Simulation summary

compound & symmetry & case & functional & result & expt. \\
\hline
Cs2TaNbO6 & No. 225 & - & PBE & conduction-band effective mass 0.41 m_0 & - \\
AuAgCd2Pb2 & No. 22 & - & PBE & calculated band gap 0.00 eV & - \\
WMo2TiSe8 & No. 187 & - & PBE & D(E) averaged from about 0.4 eV below to about 0.4 eV above EF 0.177 states/eV per atom & - \\
Mg3Zn2O5 & No. 166 & [1-100] axis strained uniaxially by -3% & SevenNet-l3i5 (machine-learned potential) & E_strain 6.328 meV/atom; uniaxial normal stress (compression negative) -6.931 GPa & - \\
L12 PtCu3 & - & - & PBE & enthalpy of formation -0.14 eV atom⁻¹ & formation enthalpy = -43.2 kJ/mol \\
Sn3Ge5 & No. 6 & -0.5% biaxial strain parallel to (001) & PBE & calculated band gap 0.00 eV & - \\
anhydrite (calcium sulfate) & - & +1% biaxial strain parallel to (100) & optB88-vdW & conduction-band effective mass 0.52 m_0 & - \\
C15 NaAu2 & - & pressure: 2.5 GPa & PW91 & D(E) averaged from about 0.2 eV below to about 0.2 eV above EF 0.232 states/eV per atom; G_VRH 36.47 GPa; isotropic Young's modulus in the Voigt–Reuss–Hill (VRH) scheme 97.10 GPa; C11 130.8 GPa; C12 78.56 GPa; C44 45.59 GPa & - \\